DFT results

DFT (PBEsol) gives Ge2BiSbTe5 (010) (space group Cm) (thickness t = 12.1 Å) a theoretical smallest direct gap of 0.496 eV.

hybrid DFT (HSE06) gives the (001) surface of AlPO4 (space group P21) (4.5 Å film) a theoretical smallest direct gap of 7.311 eV.

r2SCAN+D3(BJ) gives a sheet of SiSSe (space group P3m1) (3 layers) a theoretical smallest direct gap of 1.323 eV.

DFT (LDA) gives the (010) surface of SnGeSi4 (space group Imm2) (12.0 Å film, hydrogen-capped) a theoretical smallest direct gap of 0.489 eV.

PBE+D3 predicts that a sheet of beta-GaS (space group P63/mmc) (2 ML) has a theoretical smallest direct gap of 2.140 eV. In experiments on bulk GaS (P63/mmc), the smallest direct gap is 2.8 eV (298 K, approximate one-photon absorption edge).

PBEsol+D3 predicts that SrCdGeTe4 (100) (space group P-42m) (thickness t = 12.6 Å) has a theoretical smallest direct gap of 0.646 eV.

DFT (LDA) gives orthorhombic Cd2SnO4 a theoretical smallest direct gap of 0.458 eV.

SCC-DFTB+LJ (tight binding) predicts that a (110) slab of cubic diamond (C) (H-capped slab of thickness 10.1 Å) has a theoretical smallest direct gap of 7.237 eV. Experimentally, bulk C (Fd-3m) has a smallest direct gap of 7.3 eV (ultraviolet reflectance with Kramers-Kronig analysis).

HSE06@PBE predicts that Li4NH (110) (space group I41/a) (thickness t = 5.1 Å) has a theoretical smallest direct gap of 2.668 eV.

DFT (PBEsol) predicts that Hg2Mg3S4Se (11-20) (space group R3m) (thickness t = 8.2 Å) has a theoretical smallest direct gap of 1.567 eV.

hybrid DFT (HSE06) predicts that a sheet of MgAl2H8 (space group P-3m1) (3 ML) has a theoretical smallest direct gap of 6.149 eV.

HSE06@PBE gives a sheet of BN (space group Fmm2) (1L nanosheet) a theoretical smallest direct gap of 6.120 eV. When BN (hexagonal (h-BN), P63/mmc) is measured, the smallest direct gap is 6.4 eV (film, 300 K, photocurrent spectroscopy).

hybrid DFT (HSE06) gives rutile HfO2 (001) (thickness t = 9.6 Å) a theoretical smallest direct gap of 5.420 eV. Experiment gives bulk HfO2 (monoclinic, P21/c) a smallest direct gap of 5.61 eV (powder, 300 K, diffuse reflectance).

hybrid DFT (HSE06) predicts that orthorhombic YbH2 (110) (thickness t = 7.4 Å) (remark: 4f levels left out) has a theoretical smallest direct gap of 3.673 eV.

HSE06@PBE gives a sheet of Bi5SbTe9 (space group Cm) (1L nanosheet) a theoretical smallest direct gap of 1.628 eV.

vdW-DF-cx gives Ruddlesden-Popper Ba2ZrO4 (001) (space group I4/mmm) (thickness t = 6.7 Å) a theoretical smallest direct gap of 2.899 eV.

hybrid DFT (HSE06) predicts that CuIn2PS2 (100) (space group I-4m2) (thickness t = 8.0 Å) has a theoretical smallest direct gap of 0.901 eV.

GLLB-SC predicts that the (11-20) surface of SnSi5 (space group P3m1) (6.0 Å film, hydrogen-capped) has a theoretical smallest direct gap of 2.332 eV.

DFT (PBE) predicts that the (100) surface of Li2CaGeO4 (space group I-42m) (10.3 Å film) has a theoretical smallest direct gap of 3.602 eV.

DFT (PBE) gives the (11-20) surface of Cs2HF (space group R-3m) (4.4 Å film) a theoretical smallest direct gap of 2.402 eV.

DFT (PBEsol) gives a (010) film of CdAs (ca. 8 Å thick, outermost arsenic exchanged for phosphorus) a theoretical smallest direct gap of 0.720 eV.

DFT (PBEsol) predicts that TlIn2P3 (11-20) (space group P3m1) (thickness t = 8.4 Å) has a theoretical smallest direct gap of 0.953 eV.

hybrid DFT (HSE06) gives rock-salt RbCl (001) (thickness t = 13.1 Å) a theoretical smallest direct gap of 5.992 eV. As measured, bulk RbCl (Fm-3m) has a band gap of 8.3 eV.

PBE+D3(BJ) gives the (0001) surface of beta-Si3N4 (space group P63/m) (7.3 Å film) a theoretical smallest direct gap of 1.919 eV. In experiments on bulk Si3N4 (c (cubic), Fd-3m), the band gap is 4.8 eV.